Compound & Space group & System & Functional & Result & experiment \\
\hline
Mg$_{2}$Si (magnesium silicide) & Cmc2$_{1}$ & - & PBE & enthalpy of formation -0.05 eV/atom & Mg2Si (cubic, Fm-3m): formation enthalpy -63.59 kJ/mol \\
Fe$_{2}$SrO$_{4}$ & Cmcm & - & r²SCAN & density 5.49 g/cm^3; energy of cohesion 5.26 eV/atom & - \\
Sc$_{2}$Y$_{3}$Si$_{3}$ & P6$_{3}$/mcm & - & PBE & net spin moment 0.00 Bohr magnetons per atom & - \\
Mn$_{3}$YLa$_{2}$P$_{3}$O$_{3}$ & Pmmn & u: 5.5, double counting: following, kelvin: 600 & PBEsol+DMFT at 600 K with U = 5.5 eV, paramagnetic & PM-state E$_{gap}$ (DMFT) 0.5 eV; largest long-lived local moment along one axis in paramagnetic DMFT 4.2 μB; largest single-axis instantaneous local moment from dynamical mean-field theory 4.33 μB & - \\
InSeI (indium selenoiodide) & R3m & - & r²SCAN & calculated smallest direct band-gap energy E$_{g}$,dir 0.55 eV & - \\
Ba2Mg3CdAs4 & C222 & - & r²SCAN+rVV10 & density 4.92 g/cm^3; energy above the lowest-energy combination of other phases 36 meV atom⁻¹; energy of cohesion 3.38 eV/atom & - \\
SnZrPd$_{2}$ & Fm$\bar{3}$m & - & r²SCAN & net spin moment 0.00 Bohr magnetons per atom & - \\
CsRuO3 & Pbcm & - & r²SCAN & site magnetic moment (max.) 0.42 μB; magnetisation μ$_{0M}$ 0.12 T; E(lowest non-FM order) − E(FM) 0.0 meV per magnetic atom & - \\
Fe$_{2}$RbF$_{7}$ & P$\bar{6}$2m & - & r²SCAN+U & density 1.19 g/cm^3; energy above the lowest-energy combination of other phases 369 meV atom⁻¹ & - \\
BaAl(BO$_{3}$)F$_{2}$ (BABF) & P6$_{3}$/m & - & r²SCAN+rVV10 & calculated smallest direct band-gap energy E$_{g}$,dir 7.52 eV & BaAl(BO3)F2 (P-62c): optical gap 7.52 eV (UV absorption edge) \\
Re$_{3}$PS$_{3}$ & R$\bar{3}$ & - & r²SCAN & enthalpy of formation -0.46 eV/atom & - \\
Cs2AgCl3 & Pnma & - & r²SCAN+rVV10 & net spin moment 0.00 Bohr magnetons per atom & - \\
SnInLiO$_{4}$ & Imma & - & r²SCAN & density 5.67 g/cm^3; energy above the lowest-energy combination of other phases 30 meV atom⁻¹; energy of cohesion 4.57 eV/atom & - \\
LiMnPO4 & Cc & - & r²SCAN+U & net spin moment 0.00 Bohr magnetons per atom & - \\
PdLaAsO$_{6}$ & P312 & - & r²SCAN+rVV10 & net spin moment 0.00 Bohr magnetons per atom & - \\
AlCaCsF$_{6}$ & F$\bar{4}$3m & - & PBE & density 3.51 g/cm^3; energy above the lowest-energy combination of other phases 61 meV atom⁻¹; energy of cohesion 4.92 eV/atom & - \\